| crystal | symmetry | system | functional | theoretical energy gap [eV] | expt. |
|---|---|---|---|---|---|
| Cs2BaSnBr2Cl4 | I4/mmm | - | LAK | 3.6 | - |
| W3MoS5Se3 | Pm | - | GW (G₀W₀@PBE) | 1.3 | - |
| Mg2GeSiO6 | Cc | - | TPSS | 3.9 | - |
| TaNb2Si6 | C222 | - | r2SCAN+rVV10 | 0.0 | - |
| Ti2Pt2SiGe | P-4m2 | ε = -3.6% along [100], all other strain components zero | GW (G₀W₀@PBEsol) | 1.1 | - |
| ilmenite-type zinc metastannate | - | - | HSE06@PBE | 3.0 | optical gap 3.7 eV (at an unstated temperature, by optical absorption) |
| LiHNb2O6 | R3 | P = 6 GPa | GW (G₀W₀@PBE) | 4.2 | - |
| Hf2PdH2 | I4/mmm | - | GGA-PBE | 0.0 | - |
| half-Heusler MgNiBi | F-43m | P = 1 GPa | GGA-PBE | 0.0 | - |
| indium nitride (InN) | F-43m | -2.4% (001) biaxial strain | rSCAN | 0.0 | unstrained InN (zincblende, F-43m): band gap 0.61 eV (direct) |
| WMoS4 | - | two-dimensional (2D) nanosheet, uniaxial strain of +1.6% parallel to the shortest primitive vector | HSE06@PBE | 2.3 | - |
| GeSi2N4 | P21/m | +1.6% (001) biaxial strain | HSE06@PBE | 4.6 | - |
| Ga4SbAs3 | P-43m | ε = +3% along [110], all other strain components zero | DFT-LDA | 0.0 | GaAs0.75Sb0.25 (alloy, F-43m): band gap 1.08 eV (film, 300 K, photoemission) |
| AuAlCl4 | C2/m | P = 4 GPa | GW (G₀W₀@PBE) | 3.2 | - |
| LaBiCr2O6 | R3 | P = 5 GPa | HSE | 3.5 | - |
| rhombohedral KNbO3 | R3m | - | GGA-PBE | 2.5 | - |